Computed values

With rVV10, we obtain for InGeTe (C2/m) a volume per atom of 32.8 Å³ per atom.

Calculations on ZrTaC₂ (P4mm) with BEEF-vdW yield a volume per atom of 12.1 Å³ per atom.

With r2SCAN, we obtain for GaInS₂ (R3m) a volume per atom of 20.6 Å³ per atom.

Experiment gives BaAl2O4 (P6322) a volume of 14.82 Å³/atom (diffraction). With MS0, we obtain for barium aluminum oxide (C2) a volume per atom of 15.0 Å³ per atom.

With HSE06, we obtain for Ag₂CoSnS₄ (I4̄2m) (-0.8% (100) biaxial strain) a volume per atom of 22.9 Å³ per atom.

Calculations on Ir₂C (Pnnm) with r2SCAN+rVV10 yield a volume per atom of 12.0 Å³ per atom.

Calculations on NbNi₂Si₂ (I4/mmm) with PBEsol yield a volume per atom of 12.7 Å³ per atom.

With r2SCAN, we obtain for Na2HPS4 (Cm) a volume per atom of 22.8 Å³ per atom.

Calculations on Ba₃AlO (Pm3̄m) with PBEsol+D3(BJ) yield a volume per atom of 29.9 Å³ per atom.

When SiC (P63mc) is measured, the volume is 10.36 Å³/atom (6-layer polytype, diffraction). With PBEsol, we obtain for moissanite-6H (carborundum) a volume per atom of 10.3 Å³ per atom.

When unstrained BaSi2 (P-3m1) is measured, the volume is 25.20 Å³/atom (diffraction). Calculations on trigonal barium silicide (P3̄m1) (ε_[0001] = -1.2%, uniaxial) with OFR2 yield a volume per atom of 24.7 Å³ per atom.

With PBEsol, we obtain for bismuth oxysulphide (Pnnm) (under 8 GPa) a volume per atom of 16.2 Å³ per atom.

With r2SCAN, we obtain for BaNiCl6 (R-3m) a volume per atom of 24.5 Å³ per atom.

When Cl (Cmce) is measured, the volume is 27.89 Å³/atom (55 K, diffraction). Calculations on Cl (I4/m) with r2SCAN+D3(BJ) yield a volume per atom of 30.4 Å³ per atom.

Calculations on IrAl₅ (Pmmm) (+0.8% (010) biaxial strain) with PBEsol yield a volume per atom of 15.1 Å³ per atom.

Calculations on KNaCu₂Se₂ (P3̄m1) with r2SCAN yield a volume per atom of 21.9 Å³ per atom.

Measurements on Ta2O5 (Pmmm) find a volume of 12.73 Å³/atom (diffraction). Calculations on B-ditantalum pentoxide with BEEF-vdW yield a volume per atom of 12.4 Å³ per atom.

With WC, we obtain for ScPtAs (F4̄3m) a volume per atom of 19.0 Å³ per atom.

Calculations on AsNS₂F₆ (C2/m) (under 1.5 GPa) with r2SCAN+rVV10 yield a volume per atom of 14.2 Å³ per atom.

Calculations on Pd₈Au₂AlIn (P1̄) with PBEsol yield a volume per atom of 15.2 Å³ per atom.

Calculations on Ca₂PF (Pmmn) with SevenNet-l3i5 (machine-learned potential) yield a volume per atom of 22.0 Å³ per atom.

With LDA, we obtain for Sr₂SeS₂ (C2/m) a volume per atom of 25.6 Å³ per atom.

With r2SCAN+rVV10, we obtain for HfWSe₄ (C2/m) a volume per atom of 22.6 Å³ per atom.

As measured, unstrained InN (P63mc) has a volume of 15.39 Å³/atom (diffraction). Calculations on wurtzite indium mononitride (ε_[11̄00] = +3%, uniaxial) with r2SCAN yield a volume per atom of 15.8 Å³ per atom.